Computed values

PBEsol gives the (110) CSi2 surface (space group No. 74) (film 7.6 angstroms in thickness) a surface energy of 1.49 J m⁻².
PBE gives an atomically thin sheet of WSSe (space group No. 164) (3 layers thick) a calculated direct band gap of 1.731 eV. Experimentally, WSSe (alloy, P63/mmc) has an optical gap of 1.77 eV (1 layer, micro-photoluminescence peak).
LDA predicts that the (100) surface of monoclinic GaAlO3 (space group C2/m) (5.8 Å film) has a calculated direct band gap of 3.050 eV. Experimentally, GaAlO3 (alloy, R-3c) has a band gap of 6.45 eV (film, XPS energy-loss onset).
r2SCAN gives strontium hydride chloride (space group No. 129) an electron effective mass of 0.56 mₑ.
PBEsol gives the (001) surface plane of low cristobalite (silicon dioxide) (film 7.0 angstroms in thickness) an E_vac − E_CBM of 4.51 eV. In experiments on SiO2 (phase not stated), the electron affinity is 0.9 eV.
PBE predicts that the (001) zirconium germanate surface (space group No. 88) (film 10.7 angstroms in thickness) has a surface energy of 0.85 J m⁻².
HSE06 predicts that the (11-20) BeZnO2 surface (space group No. 156) (film 4.5 angstroms in thickness) has an E_vac − E_CBM of 3.03 eV.
PBEsol predicts that vanadium replacing Ta in TaMoCo3Ni3 (space group No. 38) (1/4 substitution) has an a-axis lattice constant of 4.079 Å, a b lattice parameter of 5.059 Å, a c lattice constant of 8.767 Å, an average distance from the dopant site to its 12 nearest neighbors of 2.498 Å and a volumetric strain based on volume per atom of -1.143 %.
HSE06 gives a neutral Ge-on-Si antisite in SiGe (space group Pmma) (under +3% of biaxial strain in the (010) plane ({110} on the underlying cubic axes), 32-atom cell) a calculated widest DOS gap near the Fermi level E_F of 0.431 eV and a calculated occupied-unoccupied gap of 0.431 eV. Experiment gives Si0.5Ge0.5 (alloy, amorphous) an optical gap of 1.43 eV (film, hydrogenated a-Si,Ge:H, about 50 at.% Ge, magnetron sputtered, Tauc plot).
PBEsol predicts that the (100) surface of Sc4AlN5 (space group C2/m) (4.5 Å film) has an E_vac − E_F of 3.54 eV.
PBEsol gives CoNi3Si8 (space group Pm-3m) an electronic DOS in a window of about ±0.4 eV centered on the Fermi energy of 0.209 states/eV per atom.
r2SCAN predicts that the (100) D022 niobium trialuminide surface (film 5.8 angstroms in thickness) has a surface energy of 2.18 J m⁻².
PBEsol predicts that the (110) L10 NiFe surface (film 8.8 angstroms in thickness) has a magnetic moment of 1.68 μB/atom.
PBE gives B2 iron rhodium (space group No. 221) an electronic DOS in a window of about ±0.2 eV centered on the Fermi energy of 1.018 states/eV per atom, a Fermi velocity averaged over the Fermi surface of 2.985 10⁵ m/s, a DOS spin polarization near E_F of -79.51 % and a highest spin moment of any atom of 3.169 Bohr magnetons. Experimentally, it has an ordered moment of 3.3 μB (CsCl type, for Fe, antiferromagnetic phase, neutron diffraction).
PBEsol predicts that the (010) WPSb surface (space group No. 36) (film 18.1 angstroms in thickness) has an E_vac − E_F of 4.73 eV.
PBE gives HfTiN (space group Pmn21) an electronic DOS in a window of about ±0.2 eV centered on the Fermi energy of 0.459 states/eV per atom.